Simulation summary

At the PET-OMat-S (machine-learned potential) level, GaBP₂ (#160) ((0001) biaxial strain, ε = +0.8%) shows a volume per atom of 16.3 Å³ per atom.

According to HSE06@PBE, an ultrathin sheet of Mo₂SSe₃ has a calculated smallest valence-to-conduction band gap at the same k-point of 2.113 eV.

At the PBE level, SnGe (#12) shows a formation energy per atom of 0.14 eV atom⁻¹.

At the PBEsol level, Fe₂CoMn (#63) shows a formation energy per atom of -0.05 eV atom⁻¹.

According to r2SCAN, PbCdS₂ (#156) (pressurized to 4 GPa) has an average electron effective mass of 0.40 m0.

At the SevenNet-l3i5 (machine-learned potential) level, wurtzite GaN (P63mc) (remark: without LO-TO splitting) shows a highest optical phonon frequency at Γ of 653 cm⁻¹. When it is measured, the highest zone-centre phonon is 692 cm⁻¹ (300 K, inelastic x-ray scattering).

At the PET-OMat-S (machine-learned potential) level, TiFePdSi₂ (#119) shows a formation energy per atom of -0.46 eV atom⁻¹.

At the PBEsol level, Ga₂InAsSb₂ (#119) shows a volume per atom of 22.8 Å³ per atom.